We ran r2SCAN on MgAl4SiAs6 in I-42d, no. 122 and found that its density ρ is 3.67 g/cm³, its E_compound − E_competing phases is 20 meV/atom and its energy of cohesion is 3.70 eV atom⁻¹.

When a (12-32)-oriented surface of SrCu6HgIn6O14 in R-3, no. 148 is calculated with r2SCAN, the ionization potential is 4.76 eV.

When Ni7Ga16CrS32 in C2/m is calculated with r2SCAN+rVV10, the shear modulus μ is 25 GPa and the elastic modulus (E) is 64 GPa.

We ran r2SCAN+rVV10 on the (100) surface of CaPd6Ag in P4/mmm and found that its surface energy is 1.67 J/m^2.

When ZrSiO4 in Ia-3d, no. 230 is calculated with PBEsol, the shear modulus μ is 76 GPa and the elastic modulus (E) is 199 GPa. In the lab, ZrSiO4 (zircon, I41/amd) shows a shear modulus of 98.5 GPa (293 K, resonant ultrasound spectroscopy) and a Young's modulus of 165 GPa (ceramic, 298 K).

When HgCdSeS in I212121, no. 24 is calculated with a fit to the RPA's screening (on r2SCAN's bands), the inverse screening length is 1.18 Å⁻¹.

We ran r2SCAN on a (10-12)-oriented surface of Sc2GeSe in P63/mmc, no. 194 and found that its surface energy is 1.11 J/m^2.

We ran r2SCAN+rVV10 on RbYHf2O6 in P-31m, no. 162 and found that its shear modulus μ is 25 GPa and its elastic modulus (E) is 65 GPa.

When NaLiAl2TiSi3O12 in P21, no. 4 is calculated with r2SCAN, the heat of formation is -3.04 eV atom⁻¹.

When LiCa3AlAs2Se2 in P21/c, no. 14 is calculated with r2SCAN+rVV10, the total magnetic moment per atom is 0.00 μB/atom.

We ran r2SCAN on HfTi2Si6 in Cmcm, no. 63 and found that its total magnetic moment per atom is 0.00 μB/atom.

When PdAuBi3 in Pm, no. 6 is calculated with r2SCAN+rVV10, the bulk modulus K is 69 GPa.

When a neutral Bi vacancy in Ba4Bi2S7 in R-3m (Bi-rich) is calculated with r2SCAN+rVV10, the formation enthalpy is 2.36 eV.

We ran r2SCAN on Li7Ta11N16 in P2/c, no. 13 and found that its bulk modulus K is 221 GPa.

We ran r2SCAN+rVV10 on GaSb2 in R3m, no. 160 and found that its shear modulus μ is 30 GPa and its elastic modulus (E) is 75 GPa.

When the (01-1) surface of Mn4Rh6O19 in P-1 is calculated with r2SCAN, the surface energy is 1.70 J/m^2.

We ran LDA on Ag2Ta6N5 in P-3m1, no. 164 and found that its theoretical band gap Eg is 0.00 eV.

When LaHfTaW2MoS10 in P21/m is calculated with HSE06, the theoretical minimum direct band gap is 1.38 eV and the theoretical band gap in the presence of spin-orbit coupling is 1.09 eV.

We ran r2SCAN+rVV10 on SrCd2As6O18 in R-3m, no. 166 and found that its shear modulus μ is 65 GPa and its elastic modulus (E) is 170 GPa.

When the (331) surface of FeIrAl2 in Fm-3m is calculated with r2SCAN, the surface energy is 2.00 J/m^2.

When CaRh2O4 in Cmcm, no. 63 is calculated with PBEsol, the shear modulus μ is 73 GPa and the elastic modulus (E) is 194 GPa.

When the (1-10) surface of Bi8In3IrTa3SbO28 in P1 is calculated with r2SCAN (remark: may be polar), the surface energy is 0.93 J/m^2.

When YAlO3 in Pbcm, no. 57 is calculated with r2SCANh, the ion-clamped dielectric constant is 3.77, the lowest optical phonon frequency at Γ is 60 cm⁻¹ and the highest Γ-point phonon frequency including LO–TO splitting is 792 cm⁻¹. Experiment gives YAlO3 (orthorhombic distorted perovskite (Pbnm), Pnma) an electronic permittivity of 3.677 (single crystal, along a, 300 K, spectroscopic ellipsometry).

When CsScSe2 in R-3m, no. 166 is calculated with HSE06, the total magnetic moment per atom is 0.00 μB/atom.

When K2HfZr3N6 in Amm2, no. 38 is calculated with r2SCAN, the heat of formation is -1.56 eV atom⁻¹.

We ran r2SCAN+rVV10 on C2SF6 in P-1, no. 2 and found that its density ρ is 2.41 g/cm³ and its energy of cohesion is 3.79 eV atom⁻¹.

When Rb3TlCu2Nb2O2Te6 in P-1, no. 2 is calculated with r2SCAN, the shear modulus μ is 6 GPa and the elastic modulus (E) is 15 GPa.

When V5Ag in P4/nmm, no. 129 is calculated with r2SCAN, the cell volume per atom is 14.4 Å3/atom.

When MgPH in C2, no. 5 is calculated with r2SCAN, the heat of formation is -0.45 eV atom⁻¹.

When a (102)-oriented surface of NbS3 in P21/m, no. 11 is calculated with r2SCAN+rVV10, the WF is 4.30 eV.

We ran r2SCAN on a (111)-oriented surface of PdInGa in F-43m, no. 216 and found that its surface energy is 0.85 J/m^2.

We ran r2SCAN+rVV10 on Cs2ZnHfS4 in Fddd, no. 70 and found that its cell volume per atom is 31.5 Å3/atom.